First-principles data

Task: estimate the PET-OMAD-S (machine-learned potential) result for Nb$_2$Fe$_2$SbAs (P$\bar{4}$m2).
Answer: transverse speed of sound in a polycrystal 3.052 km/s and elastic Debye temperature 402.2 K

Q: What does DFT-PBE give for zincite (zinc monoxide) ((0001) in-plane biaxial strain of +2.25%)?
A: The mean electron effective mass is 0.13 electron masses.
When unstrained ZnO (hexagonal (C6v), P63mc) is measured, the electron mass is 0.28 m_e (single crystal).

Task: estimate the DFT-PBEsol result for HfTaN$_2$ (P$\bar{6}$m2).
Answer: density 14.79 g/cm³, mean distance to the nearest neighbour 2.207 Å, lattice constant a 3.017 Å, lattice constant c 5.518 Å and mean distance from the Ta site to its 6 nearest neighbours 2.191 Å

Q: What does HSE06@PBE give for cubic cadmium(II) selenide (F$\bar{4}$3m) ((001) in-plane biaxial strain of +1.6%)?
A: The calculated band gap is 1.27 eV.
When unstrained CdSe (zincblende, F-43m) is measured, the band gap is 1.7 eV (300 K).

Q: What does DFT-PBE give for TiWRuNi (F$\bar{4}$3m)?
A: The density of states within about 0.2 eV of the Fermi level is 1.156 states/eV per atom and the mean Fermi velocity is 2.129 10⁵ m/s.

Task: estimate the DFT-r2SCAN result for GaB2N2P (I-4m2) (+3.6% biaxial strain in the (001) plane, other dimensions held).
Answer: mean electron effective mass 0.43 electron masses

Q: What does DFT-r2SCAN give for fluorite cadmium difluoride (under 6 GPa)?
A: The mean electron effective mass is 0.40 electron masses.
In experiments on CdF2 (Fm-3m) at ambient pressure, the electron mass is 0.4 m_e.

Q: What does DFT-PBE give for gray tin (elemental tin) ((001) in-plane biaxial strain of -0.5%)?
A: The volume is 37.1 Å³ per atom.
As measured, unstrained Sn (Fd-3m) has a volume of 34.19 Å³/atom (diffraction).

Q: What does PET-OMAD-S (machine-learned potential) give for SrCd$_2$As$_2$ (C2/m)?
A: The elastic Debye temperature is 244.1 K.

Task: estimate the WC result for Al$_3$PAs$_2$ (P3m1) ((10$\bar{1}$0) in-plane biaxial strain of -2%).
Answer: mean electron effective mass 0.31 electron masses

Q: What does HSE06@PBE give for rock-salt SrS (Fm-3m)?
A: The calculated band gap is 3.47 eV.
Experiment gives SrS (Fm-3m) a band gap of 4.1 eV (298 K).

Task: estimate the DFT-PBEsol result for ordered AlP$_{0.5}$Sb$_{0.5}$ (P3m1) (under 2 GPa).
Answer: lattice constant a 4.054 Å, lattice constant c 6.713 Å, density 3.592 g/cm³, mean distance to the nearest neighbour 2.430 Å, shortest distance from Al to its first shell of neighbours 2.359 Å and longest distance from Al to its first shell of neighbours 2.637 Å

Task: estimate the DFT-PBEsol result for rock-salt YS (Fm-3m).
Answer: density of states within about 0.4 eV of the Fermi level 0.415 states/eV per atom, shear modulus (Hill average) 47.32 GPa, Young's modulus (Hill average) 123.3 GPa, elastic constant C11 265.0 GPa, elastic constant C12 23.95 GPa and elastic constant C44 22.29 GPa
Measurements on it find a shear modulus of 48.9 GPa (from the elastic constants, on a single crystal), a Young's modulus of 125.5 GPa (single crystal, isotropic average of ultrasonic single-crystal elastic constants), a C11 of 250 GPa, a C12 of 20 GPa and a C44 of 30 GPa.

Q: What does DFT-PBEsol give for ordered CdSe$_{0.5}$Te$_{0.5}$ (R3m)?
A: The shear modulus (Hill average) is 14.56 GPa, the Young's modulus (Hill average) is 39.52 GPa, the elastic constant C11 is 69.71 GPa, the elastic constant C12 is 35.71 GPa and the elastic constant C13 is 32.36 GPa.

Task: estimate the DFT-r2SCAN result for MgPb$_3$S$_4$ (Pm$\bar{3}$m).
Answer: formation energy -0.80 eV per atom

Q: What does DFT-PBEsol give for zinc blende ZnS (F$\bar{4}$3m) (under 10 GPa)?
A: The lattice constant a is 5.176 Å, the density is 4.668 g/cm³, the mean distance to the nearest neighbour is 2.241 Å, the shortest distance from S to its first shell of neighbours is 2.241 Å, the longest distance from S to its first shell of neighbours is 2.241 Å and the change in volume is -9.501 %.
In the lab, ZnS (cubic, F-43m) at ambient pressure shows a density of 4.079 g/cm³ (single crystal, 302 K). In the lab, ZnS (β (zincblende), F-43m) at ambient pressure shows a = 5.436 Å.